DFT results

GaAl2P3 (Cc, monoclinic); rSCAN (remark: doubtful: it includes the strain energy of another functional's geometry); energy difference ΔE with respect to the Imm2 ordered configuration -0.011 meV atom⁻¹
HfSi3C4 (P3m1); PET-OMat-S (machine-learned potential); bulk modulus 179 GPa
ReMo (Pm-3m, cubic), under an applied pressure of 16 GPa; MACE-MPA-0 (machine-learned potential); mean atomic volume 14.7 A^3/atom
alpha-MoB2, -3% biaxial (0001) strain at constant perpendicular cell length; r2SCAN meta-GGA; N(E) within ~0.2 eV of EF 0.447 states/eV per atom; average Fermi velocity 7.092 10⁵ m/s; strain energy 40.72 meV atom⁻¹; ⟨σ∥⟩ (tension positive) -26.38 GPa
inverse Heusler Mn2CoAl (F-43m), on the lattice of Mn2CoSi; DFT (PBE) (remark: doubtful); largest on-site spin moment 2.400 Bohr magnetons
AgI (Fm-3m, cubic); PBE0; calculated Eg (direct) 3.867 eV [experiment: AgI (P63mc): band gap 2.8 eV]
V8K3O17 (Cm, monoclinic); PBE+U; mean atomic volume 13.1 A^3/atom
PbZnS2 (R-3m), -4.5% biaxial strain in the (0001) plane, other dimensions held; rev-vdW-DF2; average nearest-neighbor distance ⟨dNN⟩ 2.462 Å; distance from lead to the closest atom in its first coordination shell 2.650 Å; first-shell Pb bond distance (max.) 2.650 Å
HfO2 (Pbcn, orthorhombic); DFT (PBE); mean atomic volume 12.5 A^3/atom [experiment: HfO2 (P21/c): volume 11.53 Å³/atom (diffraction)]
ordered Si0.5Ge0.5 (P3m1, trigonal), +0.75% [0001] uniaxial strain; DFT (PBEsol) (remark: without LO-TO splitting); highest phonon wavenumber at q = 0 (without LO–TO splitting) 477 1/cm [experiment: Si0.5Ge0.5 (diamond-type random alloy, Fd-3m): highest zone-centre phonon 490 cm⁻¹ (film, 300 K, Raman scattering)]
TaYO4 (Pmma, orthorhombic); PET-OMAD-S (machine-learned potential); mean atomic volume 22.0 A^3/atom [experiment: TaYO4 (P2/c): volume 12.21 Å³/atom (diffraction)]
SrKH3 (Pm-3m, cubic); DFT (PBEsol); mean atomic volume 19.0 A^3/atom